Calculated properties

- Zn4Hf4Bi3Sb (I4mm): PET-OMAD-S (machine-learned potential) ΔHf -0.22 eV per atom
- BeMg4Se5 (I-4): r2SCAN me* 0.21 m_0
- PtIn2 (Fm-3m): PET-OMat-S (machine-learned potential) average volume per atom 22.5 Å³/atom [experiment: volume 21.37 Å³/atom (diffraction)]
- Tl3VO4 (Imm2), -0.75% [100] uniaxial strain: r2SCAN length of lattice vector a 5.836 Å, cell length b 8.258 Å, lattice parameter c 6.514 Å, D_calc 7.702 g/cm³, mean nearest-neighbour (NN) spacing 2.013 Å, shortest V nearest-neighbour distance 1.707 Å